Calculated properties

- trigonal VSn3S4Se4 (P-3m1): PBE+D3(BJ) average volume per atom 22.4 Å3/atom
- orthorhombic NiSi (Pmmn): DFT (PBEsol) average volume per atom 11.3 Å3/atom; vs experimental value: NiSi (Pnma): volume 12.10 Å³/atom (diffraction)
- monoclinic IrPtSi2 (P21/m), under biaxial strain of +0.75% in the (100) plane: PET-MAD-S 1.6 (machine-learned potential) average volume per atom 14.9 Å3/atom
- tetragonal YNi2P2 (I4/mmm): DFT (PBE) average volume per atom 14.2 Å3/atom
- MnNbP2 (P-3m1): DFT (PBE) average volume per atom 14.5 Å3/atom
- monoclinic Te2GeO6 (P21/c), uniaxial strain ε = +2% along [001]: DFT (PBEsol) average volume per atom 14.8 Å3/atom; vs experimental value: unstrained Te2GeO6 (P21/c): volume 14.81 Å³/atom (293 K, diffraction)
- Nb2S3Se (P-6m2), P-6m2 order with 15% unlike pairs: PBE+D3(BJ) average volume per atom 19.3 Å3/atom
- trigonal BaSi2: PET-OMAD-S (machine-learned potential) average volume per atom 24.6 Å3/atom; vs experimental value: volume 25.20 Å³/atom (diffraction)
- rhombohedral NaCrSe2 (R-3m), under biaxial strain of +3% in the (0001) plane: PW91 average volume per atom 22.1 Å3/atom; vs experimental value: unstrained NaCrSe2 (R-3m): volume 20.50 Å³/atom (300 K, diffraction)
- willemite-II Si3N4, at 2 GPa: vdW-DF-cx average volume per atom 9.7 Å3/atom; vs experimental value: Si3N4 (P63/m) at ambient pressure: volume 10.40 Å³/atom (295 K, diffraction)
- tetragonal Na2Hf2O5 (P4/mmm): DFT (PBE) average volume per atom 14.4 Å3/atom
- bcc Pt: PET-MAD-S 1.6 (machine-learned potential) average volume per atom 15.7 Å3/atom; vs experimental value: Pt (Fm-3m): volume 15.08 Å³/atom (diffraction)
- rhombohedral CdZnTe2 (R3m): Stillinger-Weber (force field) average volume per atom 31.0 Å3/atom
- orthorhombic AuMn2CoO4 (Pmmm): DFT (LDA) average volume per atom 10.2 Å3/atom
- HMnSe2 (Cmcm): PET-OMat-S (machine-learned potential) average volume per atom 19.2 Å3/atom
- cubic Cr4GeS8 (F-43m): PET-OMat-S (machine-learned potential) average volume per atom 16.3 Å3/atom
- rhombohedral In3GaSe2S2 (R3m), under biaxial strain of -1.5% in the (0001) plane: PBE+D3(BJ) average volume per atom 25.9 Å3/atom
- WO3 (P-421m), -1% biaxial strain in the (001) plane: PET-OMat-S (machine-learned potential) (remark: doubtful) average volume per atom 14.2 Å3/atom; vs experimental value: unstrained WO3 (P21/c): volume 13.22 Å³/atom (diffraction)
- monoclinic SnZn4SSe4 (C2/m): optB88-vdW average volume per atom 21.2 Å3/atom
- rhombohedral In2GaAlSb4 (R3m), under biaxial strain of +2% in the (0001) plane: PET-OMat-S (machine-learned potential) average volume per atom 34.3 Å3/atom
- monoclinic NbGeO4 (P2/c): MACE-MPA-0 (machine-learned potential) average volume per atom 11.0 Å3/atom
- cubic AlP, under biaxial strain of +1.5% in the (001) plane: GFN1-xTB (tight binding) average volume per atom 21.8 Å3/atom
- cubic NaAlGe (F-43m): DFT (PBEsol) average volume per atom 21.0 Å3/atom; vs experimental value: NaAlGe (P4/nmm): volume 21.46 Å³/atom (diffraction)
- orthorhombic BaSi6N8 (Imm2): DFT (r2SCAN) average volume per atom 12.0 Å3/atom